When a neutral O vacancy in Na3BiO4 (P2/c) is calculated with r²SCAN+rVV10, the total magnetic moment change ΔM upon vacancy formation is 0.00 Bohr magnetons.
We ran r²SCAN on HfIn₄Lu₁₅N₂₀ (No. 160) and found that its ΔH_f is -1.64 eV atom⁻¹.
We ran HSE on magnesium zirconium trioxide (No. 161) and found that its net magnetic moment μ is 0.00 μB/atom.
When RuMo₅V₆ (No. 71) is calculated with r²SCAN, the net magnetic moment μ is 0.00 μB/atom.
We ran r²SCAN+rVV10 on Hf4ZnPb2 (I4/mmm) and found that its net magnetic moment μ is 0.00 μB/atom.
When ScAgBaSeS₂ (No. 11) is calculated with r²SCAN, the high-frequency dielectric constant ε_∞ (r2SCAN) is 6.74.
We ran r²SCAN+rVV10 on BeCdTe₂ (No. 156) and found that its net magnetic moment μ is 0.00 μB/atom.
When a neutral Mg vacancy defect in AlIr₅Mg₂B₂ (No. 127) (μ_Mg at the Mg-rich limit) is calculated with r²SCAN, the ΔE_f is 3.31 eV.
When ZrCu (P4/nmm) is calculated with r²SCAN, the G-modulus is 49 GPa and the Young's modulus of elasticity is 130 GPa. As measured, ZrCu (amorphous) has a shear modulus of 31.25 GPa (metallic glass) and a Young's modulus of 85.3 GPa (293 K).
When yttrium platinum borocarbide (No. 139) is calculated with r²SCAN, the net magnetic moment μ is 0.00 μB/atom.
We ran r²SCAN on the (0001) surface of Zr12Pb5C8 (P63/mmc) and found that its r²SCAN adsorption energy E_ads of molecularly adsorbed H₂O is -0.10 eV.
We ran r²SCAN on a Pd₆Ge₂Te(10-12) slab (No. 190) (remark: on (10−12), next to Pd) and found that its energy barrier for dissociating gaseous H₂ on the surface (r²SCAN) is 0 eV, its r2SCAN E_act for H₂_ads dissociation is 0.29 eV, its r2SCAN transition-state energy for H₂ dissociation is 0.00 eV and its E_FS(H₂ dissociation, adjacent fragments, r²SCAN) is -0.13 eV.
We ran r²SCAN on BaLa4Al3Si7 (P-6m2) and found that its γ (most stable face and termination) is 0.64 J/m^2 and its work function ϕ of the energetically favoured termination of the easiest-to-form crystal face is 3.03 eV.
We ran r²SCAN+rVV10 on Na4TiTeSe3 (Pnma) and found that its ΔH_f is -1.22 eV atom⁻¹.
When a Zn₇NiLi₂₄P₄(02-21) slab (No. 156) (without spin polarization) is calculated with GGA-PBEsol, the E_surf is 0.73 J/m^2.
We ran r²SCAN+rVV10 on Nb₅Te₄ (No. 87) and found that its mean atomic volume is 21.9 Å³ per atom. As measured, it has a volume of 21.63 Å³/atom (diffraction).